DFT-r2SCAN predicts that wurtzite GaN in P63mc has a cell volume per atom of 11.7 A^3/atom. When GaN (P63mc) is measured, the volume is 11.52 Å³/atom (diffraction). DFT (LDA) gives ScInN2 in C2/m, #12 a cell volume per atom of 11.7 A^3/atom. MACE-MPA-0 (machine-learned potential) gives Cd3In in Pm-3m a lowest zone-center optical phonon frequency (negative if imaginary) of 56.76 cm⁻¹. DFT-PBE predicts that InAlN2 in P3m1, #156 (+3.6% [1-100]/[0001] shear strain) (remark: doubtful: the gap is so narrow that the bands may be inverted) has an orientationally averaged effective hole mass (harmonic average) of 0.488 mₑ. DFT-PBEsol gives CdZnSe2 in P63mc, #186 ((0001) in-plane biaxial strain of +1.5%) a CBM effective mass of 0.07 mₑ. DFT-PBEsol gives Nb8CN7 in C2/m, #12 (uniaxial strain ∥ [100]: -0.5%) a near-Fermi-level density of states (DOS, window half-width ≈ 0.4 eV) of 0.271 states/eV per atom, an E_strained − E_unstrained of 0.468 meV atom⁻¹ and an applied uniaxial stress (σ > 0 for tension) of -2.500 GPa. DFT-PBE gives Al2PAs in R3m (+0.75% biaxial strain in the (0001) plane) a lattice strain perpendicular to the (0001) planes of -0.369 %. DFT (LDA) predicts that MnPd in Pm-3m, #221 (remark: not the ground state) has a theoretical density of 9.649 g/cm³, a mean nearest-neighbour distance of 2.622 angstrom, a lattice parameter a of 3.028 angstrom and an average of the 8 shortest interatomic distances from the Pd site of 2.622 angstrom. Experiment gives it a = 3.15 Å (diffraction).